First-principles data

LiTmMgS3 (Imm2) / r2SCAN+rVV10 (remark: 4f moments left out) / total magnetic moment per atom 0.00 Bohr magnetons per atom
Cu4Sn3Ge (P-6m2) / r2SCAN / total magnetic moment per atom 0.00 Bohr magnetons per atom
trigonal Sc3CN (No. 156) / r2SCAN / total magnetic moment per atom 0.00 Bohr magnetons per atom
orthorhombic Ba3SnS (No. 63) / r2SCAN / total magnetic moment per atom 0.00 Bohr magnetons per atom
orthorhombic TlYNi2O7 (No. 74) / r2SCAN+U / total magnetic moment per atom 0.00 Bohr magnetons per atom
perovskite YTiO3 (No. 62) / r2SCAN+U / total magnetic moment per atom 0.20 Bohr magnetons per atom; vs experiment: saturation moment per atom = 0.168 μB (orthorhombic GdFeO3-type perovskite, single crystal, 5 K, SQUID magnetometry)
monoclinic Cs3Bi2NbV2O12 (No. 15) / r2SCAN / total magnetic moment per atom 0.00 Bohr magnetons per atom
monoclinic CsNbO2F2 (No. 7) / PBEsol / total magnetic moment per atom 0.00 Bohr magnetons per atom
triclinic Cs3Al3OSe4S (No. 2) / r2SCAN / total magnetic moment per atom 0.00 Bohr magnetons per atom
trigonal Be5Si3 (No. 156) / PBEsol / total magnetic moment per atom 0.00 Bohr magnetons per atom
orthorhombic TlBiSb (No. 44) / r2SCAN+rVV10 / total magnetic moment per atom 0.00 Bohr magnetons per atom
monoclinic Pd5Te2 (No. 12) / r2SCAN / total magnetic moment per atom 0.00 Bohr magnetons per atom